1. hexagonal gallium nitride, uniaxial [1-100] strain of -1.2%: Stillinger-Weber (force field) V/N 11 A^3/atom; vs experiment: unstrained GaN (P63mc): volume = 11.52 Å³/atom (diffraction)
2. Cd5ZnS3Se3 (R3): TASK effective mass of electrons 0.19 m0
3. CaMn2P2 (P-3m1): PBEsol net magnetic moment μ 0.7 μB per atom
4. CdPbTe2 (R3m): HSE06 effective mass of electrons 0.49 m0
5. V5Mo2 (I4/mmm), at 5 GPa: PET-OMAD-S (machine-learned potential) lowest q = 0 optical phonon frequency ν_opt (minus sign if imaginary) 55.08 cm-1
6. SrCaPt3Zn (R3m): AM05 calculated band gap 0.0 eV
7. MgCuTeF (P4/nmm): r2SCAN V/N 17 A^3/atom
8. Ge4SSe2Te (P4mm): PBEsol lowest q = 0 optical phonon frequency ν_opt (minus sign if imaginary) -104.3 cm-1
9. RbNa2TaSe4 (I-42m): optB88-vdW effective mass of electrons 1.01 m0
10. CoMn (Pm-3m): PET-OMat-S (machine-learned potential) maximum zone-centre vibrational frequency of the computational cell 296.9 cm-1
11. HfSnO4 (Cmmm): HSE06 V/N 12 A^3/atom
12. ScCoPdIn (F-43m): HSE06 net magnetic moment μ 0.3 μB per atom
13. AlSbF6 (C2/m): PBEsol V/N 15 A^3/atom
14. HfAg5 (P4/mmm): PET-OMat-S (machine-learned potential) Hill shear modulus 22.18 GPa, modulus of elasticity (Hill average) 61.48 GPa, c11 104.0 GPa, c12 79.56 GPa, c13 83.52 GPa, c33 105.2 GPa
15. HfO2 (Pmn21), +2.25% shear strain between [100] and [010]: LDA E_strained − E_unstrained 1.762 meV atom⁻¹, σ_shear 2.325 GPa
16. SrGa4O7 (C2/c), uniaxial [001] strain of -0.8%: PBEsol V/N 14 A^3/atom; vs experiment: unstrained SrGa4O7 (C2/c): volume = 14.11 Å³/atom (diffraction)
17. HfTiSi (P4/nmm): r2SCAN ρλ along the c-axis 21.55 10⁻¹⁶ Ω m², energy per atom referenced to the P-62m structure 28.48 meV atom⁻¹
18. WVS3Te (P3m1): PBEsol+DMFT highest long-lived on-site d-electron moment in the paramagnetic (PM) phase 0.567 μ_B, instantaneous d-shell moment (maximum over sites) 1.843 μ_B, quasiparticle mass renormalization 1.543
19. Cs4RbCuO2S (P4/mmm): PBEsol (remark: doubtful) direction-averaged hole mass mh (harmonic mean) 2.117 m0
20. CuGaSnTe4 (I-4): HSE06 E_f -0.3 eV atom⁻¹
21. Ru2Al3 (I4/mmm): r2SCAN+D3(BJ) electronic density of states near the Fermi level (within about 0.2 eV) 0.241 states/eV per atom
22. Ti2Bi (I4/mmm), ε_biax = +1% in the (100) plane: AM05 electronic density of states near the Fermi level (within about 0.2 eV) 1.261 states/eV per atom
23. CaPdPtGa2 (I-4m2): PBEsol calculated band gap 0.0 eV
24. SbScSeSTe (Cm): r2SCAN+D3(BJ) direction-averaged hole mass mh (harmonic mean) 0.463 m0, maximum zone-centre vibrational frequency of the computational cell 286.9 cm-1, enthalpy of mixing ΔH_mix from the Cm end members SbScSe2Te and SbScS2Te 12.17 meV atom⁻¹